| formula | symmetry | system | method | remark | result | measured |
|---|---|---|---|---|---|---|
| BaSe | P63/mmc | - | PBEsol | - | directionally averaged hole effective mass (harmonic mean) 0.458 m₀ | - |
| monoclinic C7H3F2As | No. 11 | external pressure of 2 GPa | LDA | - | directionally averaged hole effective mass (harmonic mean) 2.228 m₀ | - |
| LaTlS2 | R-3m | on the lattice of LaTlSe2 | WC | - | directionally averaged hole effective mass (harmonic mean) 0.505 m₀ | - |
| hexagonal SnCdSeTe | No. 186 | - | LDA | doubtful: the gap is so narrow that the bands may be inverted | directionally averaged hole effective mass (harmonic mean) 0.239 m₀ | - |
| tetragonal AuAlSe2 | No. 122 | - | mTASK | - | directionally averaged hole effective mass (harmonic mean) 0.465 m₀ | - |
| cubic Y2Si2O7 | No. 227 | - | PBEsol | - | directionally averaged hole effective mass (harmonic mean) 1.450 m₀ | - |
| C38H52N2Te2 | P-1 | - | r2SCAN+D3(BJ) | - | directionally averaged hole effective mass (harmonic mean) 2.182 m₀ | - |
| rhombohedral BeCd6Te7 | No. 146 | - | PBEsol | - | directionally averaged hole effective mass (harmonic mean) 0.184 m₀; VRH shear modulus G 16.76 GPa; polycrystalline Young's modulus (Hill) 44.63 GPa; elastic stiffness c11 70.25 GPa; elastic stiffness c12 32.81 GPa | - |
| wurtzite CdTe | No. 186 | shear strain of +4.5% between the [0001] and [11-20] directions | r2SCAN | - | directionally averaged hole effective mass (harmonic mean) 0.261 m₀; E(ε) − E(0) 2.596 meV atom⁻¹; stress in shear 0.519 GPa | unstrained CdTe (F-43m): hole mass 0.72 mₑ (of the heavy hole) |
| tetragonal Pb2CdHgSe4 | No. 121 | - | mTASK | doubtful | directionally averaged hole effective mass (harmonic mean) 0.810 m₀ | - |
| monoclinic In2Hf2O7 | No. 12 | constrained to the Ga2Hf2O7 lattice | r2SCAN+rVV10 | doubtful | directionally averaged hole effective mass (harmonic mean) 2.302 m₀ | - |
| monoclinic KNaThCl6 | No. 8 | constrained to the KNaPuCl6 lattice | r2SCAN | doubtful | directionally averaged hole effective mass (harmonic mean) 2.845 m₀ | - |